- Ba₂Ca₂Cu₄BiSb₃ (Cm): PET-MAD-S 1.6 (machine-learned potential) Hill-averaged shear modulus G_H 34.15 GPa, modulus of elasticity (Hill average) 83.25 GPa, isotropic Poisson ratio (VRH) 0.219, aggregate compressional wave velocity V_P 3.918 km/s, speed of sound (shear waves, polycrystal) 2.350 km/s, θ_D^el 259.7 K
- Ti₂Co₂Cu₂GaAl (P4̄m2): SevenNet-l3i5 (machine-learned potential) (remark: doubtful: it relaxed to a cell whose proportions differ from the given one's by over 8%) Hill-averaged shear modulus G_H 30.00 GPa, modulus of elasticity (Hill average) 84.29 GPa, C11 202.1 GPa, C12 96.70 GPa, C13 144.6 GPa, C33 154.5 GPa
- ordered Mg₀.₂Zn₀.₈O (Immm): rigid-ion Morse (force field) Hill-averaged shear modulus G_H 111.0 GPa, modulus of elasticity (Hill average) 277.6 GPa, isotropic Poisson ratio (VRH) 0.251, aggregate compressional wave velocity V_P 7.088 km/s, speed of sound (shear waves, polycrystal) 4.087 km/s, θ_D^el 646.0 K
- V₂Ni (I4/mcm): PET-OMat-S (machine-learned potential) Hill-averaged shear modulus G_H 68.84 GPa, modulus of elasticity (Hill average) 184.5 GPa, C11 274.1 GPa, C12 167.4 GPa, C13 123.6 GPa, C33 356.2 GPa
- B₄PBiSb₂ (Pmm2): PET-MAD-S 1.6 (machine-learned potential) Hill-averaged shear modulus G_H 88.51 GPa, modulus of elasticity (Hill average) 209.1 GPa, isotropic Poisson ratio (VRH) 0.181, aggregate compressional wave velocity V_P 5.914 km/s, speed of sound (shear waves, polycrystal) 3.689 km/s, θ_D^el 472.4 K
- MoRhNi2 (P4/mmm): PET-OMat-S (machine-learned potential) Hill-averaged shear modulus G_H 93.19 GPa, modulus of elasticity (Hill average) 246.7 GPa, C11 337.5 GPa, C12 190.4 GPa, C13 186.9 GPa, C33 299.2 GPa
- double perovskite Ba₂MnWO₆: GGA-PBEsol (remark: not the ground state) Hill-averaged shear modulus G_H 51.66 GPa, modulus of elasticity (Hill average) 134.8 GPa, C11 153.9 GPa, C12 95.66 GPa, C44 75.78 GPa, max. atomic spin moment m_s 4.327 μ_B [experiment: ordered moment = 4.5 μB (cubic double perovskite, for Mn, 2 K, neutron powder diffraction)]
- PdAg2O (Cmcm): MACE-MPA-0 (machine-learned potential) Hill-averaged shear modulus G_H 12.75 GPa, modulus of elasticity (Hill average) 36.29 GPa, isotropic Poisson ratio (VRH) 0.423, aggregate compressional wave velocity V_P 3.245 km/s, speed of sound (shear waves, polycrystal) 1.185 km/s, θ_D^el 160.8 K
- LiMgPt₃Si (R3m): PET-OMAD-S (machine-learned potential) Hill-averaged shear modulus G_H 69.13 GPa, modulus of elasticity (Hill average) 180.0 GPa, C11 272.7 GPa, C12 99.16 GPa, C13 91.50 GPa, C33 252.8 GPa
- Cd2ZnC10N4O8H14Cl4 (P-1): r²SCAN Hill-averaged shear modulus G_H 7.86 GPa, modulus of elasticity (Hill average) 20.86 GPa, isotropic Poisson ratio (VRH) 0.327, aggregate compressional wave velocity V_P 3.615 km/s, speed of sound (shear waves, polycrystal) 1.831 km/s
- GaSeS (P1̄): PET-MAD-S 1.6+D3(BJ) (machine-learned potential) Hill-averaged shear modulus G_H 15.87 GPa, modulus of elasticity (Hill average) 41.11 GPa, isotropic Poisson ratio (VRH) 0.295
- ordered In₀.₅Ga₀.₅As (P4̄m2), on the lattice of InGaSb2: GGA-PBEsol Hill-averaged shear modulus G_H 23.76 GPa, modulus of elasticity (Hill average) 48.94 GPa, C11 50.34 GPa, C12 -2.98 GPa, C13 4.14 GPa, C33 44.92 GPa